Computed values

1. WMoS2Te2 (space group P-6m2): r2SCAN (remark: doubtful: it includes the strain energy of another functional's geometry) formation energy per atom -0.51 eV atom⁻¹
2. HfPtSi (space group F-43m): PET-OMat-S+D3(BJ) (machine-learned potential) formation energy per atom -1.00 eV atom⁻¹
3. HfTaCN (space group R3m): r2SCAN formation energy per atom -1.31 eV atom⁻¹
4. Ag2CuAl (space group I-4m2): r²SCAN+rVV10 formation energy per atom -0.02 eV atom⁻¹
5. SnGe2O6 (space group C222): r2SCAN (remark: doubtful: it includes the strain energy of another functional's geometry) formation energy per atom -1.58 eV atom⁻¹
6. Zn3SSe2 (space group Imm2): PBEsol (remark: doubtful: it includes the strain energy of another functional's geometry) formation energy per atom -0.70 eV atom⁻¹
7. Rb3Cl2Br (space group P-6m2): PBE+D3(BJ) formation energy per atom -2.18 eV atom⁻¹
8. Ti2Fe3Ga (space group P63/mmc): PW91 (remark: doubtful: it includes the strain energy of another functional's geometry) formation energy per atom -0.35 eV atom⁻¹
9. LuGaAl2O6 (space group R3): PBE formation energy per atom -2.83 eV atom⁻¹
10. Ge2SSe (space group R-3m): PBEsol formation energy per atom -0.25 eV atom⁻¹
11. TaHf5 (space group P-62m): SevenNet-0 (machine-learned potential) (remark: doubtful: it relaxed to a cell whose proportions differ from the given one's by over 8%) formation energy per atom 0.06 eV atom⁻¹
12. zirconium germanate (space group P-421m): PBE (remark: doubtful: it includes the strain energy of another functional's geometry) formation energy per atom -2.40 eV atom⁻¹
13. Sn2ZrTiO6 (space group Amm2): SevenNet-l3i5 (machine-learned potential) formation energy per atom -2.32 eV atom⁻¹
14. LiBSeTe (space group Pmm2): PBEsol formation energy per atom -0.22 eV atom⁻¹
15. Y2ScGaN4 (space group I4/mmm): SevenNet-l3i5 (machine-learned potential) formation energy per atom -1.21 eV atom⁻¹
16. La2PdPtSi4 (space group Amm2): PBEsol formation energy per atom -0.83 eV atom⁻¹
17. FeHf2NbO8 (space group Cmm2): PBEsol formation energy per atom -2.85 eV atom⁻¹
18. BaSrTi2O6 (space group Amm2): PBEsol formation energy per atom -3.27 eV atom⁻¹
19. CaTaSbO6 (space group F-43m): SevenNet-0+D3(BJ) (machine-learned potential) formation energy per atom -2.39 eV atom⁻¹
20. TiTaCN (space group P3m1): PBEsol formation energy per atom -0.87 eV atom⁻¹
21. PbCdCl4 (space group P4/mmm): PET-MAD-S 1.6 (machine-learned potential) formation energy per atom -1.26 eV atom⁻¹
22. KAlZr2O6 (space group Amm2), starting from the monoclinic Cm structure: r2SCAN formation energy per atom -3.09 eV atom⁻¹
23. Ti4CoAl7 (space group Imm2): AM05 formation energy per atom -0.41 eV atom⁻¹
24. HfZrTi2O8 (space group Cm): RPBE (remark: doubtful: it includes the strain energy of another functional's geometry) formation energy per atom -3.10 eV atom⁻¹
25. LiCu3In2 (space group P63/mmc): PBE formation energy per atom 0.07 eV atom⁻¹
26. Cu3Au-type PtCu3: PBE formation energy per atom -0.14 eV atom⁻¹; vs measured: formation enthalpy = -43.2 kJ/mol, or -0.112 eV per atom
27. SiSSe (space group P3m1): PET-OMat-S+D3(BJ) (machine-learned potential) formation energy per atom -0.51 eV atom⁻¹
28. Mo3Ni (space group Pm-3m): LDA formation energy per atom 0.08 eV atom⁻¹
29. NbMoCN (space group P3m1): LDA (remark: doubtful: it includes the strain energy of another functional's geometry) formation energy per atom -0.79 eV atom⁻¹
30. PZT 50/50 (space group Pmm2): PBEsol formation energy per atom -2.48 eV atom⁻¹
31. K2CuCl4 (space group P4/mmm): WC (remark: not the ground state; doubtful: it includes the strain energy of another functional's geometry) formation energy per atom -1.39 eV atom⁻¹; vs measured: K2CuCl4 (phase not stated): formation enthalpy = -1104 kJ/mol (single crystal, 298.15 K)
32. KTlI2 (space group P4/mmm): PBE formation energy per atom -1.12 eV atom⁻¹